Computed values

Ba₂HfSe₄ in I4/mmm, tetragonal | HSE06 hybrid DFT | volume 31 Å³ per atom
Cd₃In₂O₆ in R3m, rhombohedral, Mg-on-In substitution (5-fold site), 1 in 6 | r2SCAN meta-GGA | lattice constant a 3.522 Å | lattice constant c 45.14 Å | mean distance from the doped site to its 5 nearest neighbours 2.028 Å | change in volume per atom -1.840 %
Tl₃BS₃ in P2₁/m, monoclinic | r2SCAN+rVV10 | lattice constant a 5.386 Å | lattice constant b 9.749 Å | lattice constant c 6.653 Å
Cd2SnSiP4 in I-4 | r2SCAN meta-GGA | formation energy -0.2 eV per atom
Ta₄N₅ in I4/m, tetragonal | r2SCAN meta-GGA | lattice constant a 6.864 Å | lattice constant c 4.267 Å [experimental value: a = 6.835, c = 4.272 Å]
SrCa3Cd4P6 in Cm | HSE06 hybrid DFT | volume 23 Å³ per atom
CuNiO₂, (100) surface slab, about 7 Å thick (on the ordered crystal's own axes), with Na for the outermost Cu | DFT (PBEsol) | net magnetic moment 0.1 μB per atom
Sr₄PdZn₃ in Pmm2, orthorhombic | DFT (PBEsol) | density of states within about 0.4 eV of the Fermi level 0.685 states/eV per atom
Ca₃NSb in P6₃/mmc, hexagonal, Si-on-Sb substitution, 1 in 6 | r2SCAN meta-GGA (remark: doubtful) | net spin moment of the cell 0.111 μB | largest spin moment on one atom 0.015 μB
Ag4CuIn in Cm, neutral H interstitial, 36-atom cell, from the pure elements | r2SCAN+D3(BJ) | formation energy 0.4 eV
Al₃PAsSb in C222₁, orthorhombic | DFT (PBEsol) | lowest optical phonon at the zone centre (negative if imaginary) 71.23 cm⁻¹
Zr₂Pt₉Sn in P4/mmm, tetragonal, neutral Sn-on-Pt antisite defect (site 2 of 4), 24-atom cell | optB88-vdW | density of states within about 0.4 eV of the Fermi level 0.530 states/eV per atom